DFT results

When IrCoSi (P4/nmm, #129) is calculated with DFT (PBEsol), the volume is 12 Å³/atom.
When TaPd₈ (I4/mmm, #139) is calculated with r2SCAN meta-GGA, the computed band gap is 0.0 eV.
When PuOs2 (P63/mmc) is calculated with r2SCAN meta-GGA, the density of states within about 0.4 eV of the Fermi level is 1.273 states/eV per atom, the spin polarisation near the Fermi level is 37.45 % and the largest spin moment on one atom is 4.575 μB.
We ran r2SCAN meta-GGA on Sc5Bi4S (Immm) and found that its volume is 25 Å³/atom.
When Cd2Zn2SeTe3 (P-4m2) is calculated with evGW0@PBEsol, the onset of strong absorption (10 per μm) is 2.698 eV, the reflectance at 589 nm is 24.72 %, the refractive index at 589 nm is 2.955, the extinction coefficient at 589 nm is 0.240, the refractive index at 193 nm is 1.831 and the extinction coefficient at 193 nm is 2.162.
We ran rev-vdW-DF2 on Ta₂GaSe₂ (R3̄m, #166) (+1.5% biaxial strain in the (0001) plane, other dimensions held) and found that its density of states within about 0.2 eV of the Fermi level is 0.467 states/eV per atom, its energy relative to the unstrained cell is 5.225 meV/atom and its mean in-plane stress, positive in tension is 2.788 GPa.
We ran DFT-LDA on MnCoO4 (P21) (remark: doubtful) and found that its density of states within about 0.4 eV of the Fermi level is 0.554 states/eV per atom, its spin polarisation near the Fermi level is 64.69 % and its largest spin moment on one atom is 2.501 μB.
We ran DFT-LDA on Mn₃WO₆ (R3̄, #148) (-1.5% uniaxial strain along [11-20]) (remark: not the ground state) and found that its computed band gap is 0.2 eV.
When Co₅NiSi₆ (C2/m, #12) is calculated with DFT (PBEsol), the magnetic moment is 0.1 μB/atom.
As measured, Cl (Cmce) at ambient pressure has a volume of 28.35 Å³/atom (100 K, diffraction). When Cl (Cmce, #64) (at 6 GPa) is calculated with DFT-LDA, the volume is 18 Å³/atom.
When Y₈FeSb₃Te₄ (R3̄m, #166) is calculated with MACE-MPA-0 (machine-learned potential), the volume is 29 Å³/atom.
Measurements on unstrained CsAuBr3 (distorted perovskite, I4/mmm) find an optical gap of 1.6 eV (optical reflectivity). We ran HSE06@PBE on tetragonal CsAuBr₃ perovskite (-1.6% biaxial strain in the (001) plane) and found that its computed band gap is 0.9 eV.
When ZrAgGe₂ (P4/nmm, #129) is calculated with HSE03, the lowest optical phonon at the zone centre (negative if imaginary) is 76.10 cm⁻¹.
We ran rSCAN on Hf₄GaGeC₂ (P6̄m2, #187) and found that its density of states within about 0.2 eV of the Fermi level is 0.325 states/eV per atom.
We ran r2SCAN meta-GGA on Al₄B₃P₇ (Imm2, #44) and found that its formation energy is -0.4 eV/atom.
As measured, ZnP2 (black modification (type 2)) has a band gap of 1.6 eV (single crystal, 2 K, from C exciton series, E parallel to c). We ran HSE06 hybrid DFT on ZnP₂ (R3m, #160) and found that its computed band gap is 0.0 eV.
We ran r2SCAN meta-GGA on Cu₄MnNiGe₂S₈ (Amm2, #38) and found that its magnetic moment is 0.4 μB/atom.
When MgPt₂Ni (P4/mmm, #123) (spins ferromagnetic) is calculated with mBEEF (remark: doubtful: it includes the strain energy of another functional's geometry), the formation energy is -0.6 eV/atom.
When Al₂BNP₂ (Cm, #8) is calculated with HSE06 hybrid DFT, the computed band gap is 1.0 eV.
When LiFeSn2O6 (R3) (spins parallel) is calculated with PBEsol+U, the volume is 11 Å³/atom.
We ran HSE06+D3(BJ) on C₃H₁₂InN (R3m, #160) and found that its computed smallest direct gap is 5.921 eV.
We ran HSE06 hybrid DFT on CdBH5 (C2/c) and found that its volume is 10 Å³/atom.
We ran DFT (PBEsol) on Cr4Al3 (I4/mmm) and found that its density of states within about 0.2 eV of the Fermi level is 0.486 states/eV per atom, its spin polarisation near the Fermi level is 0.86 % and its largest spin moment on one atom is 0.804 μB.
We ran DFT (PBEsol) on Ba₂Zn₇Ga (P4̄m2, #115) and found that its volume is 21 Å³/atom.